cubic barium zirconium oxide [Pm-3m]
functional: r²SCAN+D4
lattice constant a: 4.198 Å
experiment: a = 4.19 Å

tetragonal lanthanum oxide chloride [P4/nmm]
functional: PBEsol
lattice constant a: 4.070 Å
lattice constant c: 6.850 Å
experiment: a = 4.109, c = 6.865 Å (PbFCl type)

chalcopyrite CuInS2 [I-42d]
functional: HSE06+D3
lattice constant a: 5.467 Å
lattice constant c: 11.046 Å
experiment: a = 5.528, c = 11.08 Å (chalcopyrite, 298 K)

demicheleite-(Br) (bismuth thiobromide)
functional: B3LYP
remark: it relaxed far from the starting structure
lattice constant a: 8.558 Å
lattice constant b: 4.151 Å
lattice constant c: 12.588 Å
experiment: a = 8.155, b = 4.064, c = 9.86 Å (powder X-ray diffraction, on the paper's own axes)

HoPO4 [I41/amd]
functional: optB86b-vdW
lattice constant a: 6.875 Å
lattice constant c: 6.022 Å
experiment: a = 6.877, c = 6.018 Å (xenotime, single crystal, single-crystal X-ray diffraction)

Cr2GeC MAX phase [P63/mmc]
functional: rVV10
lattice constant a: 2.971 Å
lattice constant c: 12.051 Å
experiment: a = 2.955, c = 12.107 Å (powder XRD)

KSi2P3 [C2/c]
functional: r²SCAN+rVV10
lattice constant a: 10.137 Å
lattice constant b: 10.136 Å
lattice constant c: 20.989 Å
cell angle β: 96.91 degrees

CdEuGeSe4 [Ama2]
functional: HSEsol
lattice constant a: 10.709 Å
lattice constant b: 10.580 Å
lattice constant c: 6.622 Å
experiment: a = 10.752, b = 10.627, c = 6.674 Å (293 K, X-ray diffraction, on the paper's own axes)

Hg2SO4 (dimercury sulfate) [P2/c]
functional: vdW-DF-cx
lattice constant a: 6.277 Å
lattice constant b: 4.466 Å
lattice constant c: 8.468 Å
cell angle β: 92.34 degrees
experiment: a = 6.277, b = 4.429, c = 8.36 Å (single crystal, 295 K, single-crystal X-ray diffraction, on the paper's own axes)

Cu2ZnSnSe4 [I-42m]
functional: PBEsol
lattice constant a: 5.662 Å
lattice constant c: 11.318 Å
experiment: a = 5.681, c = 11.34 Å (stannite, 300 K)

AuHf [P4/nmm]
functional: r²SCAN-L
lattice constant a: 3.500 Å
lattice constant c: 6.386 Å
experiment: a = 3.46 Å (TiCu type (B11))

CaAl4O7 [C2/c]
functional: HSEsol
lattice constant a: 12.800 Å
lattice constant b: 8.844 Å
lattice constant c: 5.409 Å
cell angle β: 106.92 degrees
experiment: a = 12.894, b = 8.89, c = 5.449 Å (powder, X-ray diffraction, on the paper's own axes)